| crystal | space group | functional | atomic volume [Å³/atom] | measured |
|---|---|---|---|---|
| monoclinic V3PtN | C2/m | PET-OMat-S (machine-learned potential) | 12 | - |
| tetragonal BaMnAlIn2 | P4/mmm | r2SCAN-L | 25 | - |
| rhombohedral Ta2CrRu3 | R-3m | DFT (r2SCAN) | 15 | - |
| monoclinic Sr4BiBr5 | C2/m | DFT (r2SCAN) | 39 | - |
| triclinic Hf2Zr4S3 | P-1 | hybrid DFT (HSE06) | 20 | - |
| orthorhombic ordered HfZr5Al0.5Ga0.5Sb2 | Imm2 | hybrid DFT (HSE06) | 22 | - |
| rhombohedral barium stannate | R-3c | MS-B86bl | 14 | BaSnO3 (Pm-3m): volume = 13.87 Å³/atom (diffraction) |
| MgZnSi2O6 | C2/c | DFT (r2SCAN) | 11 | - |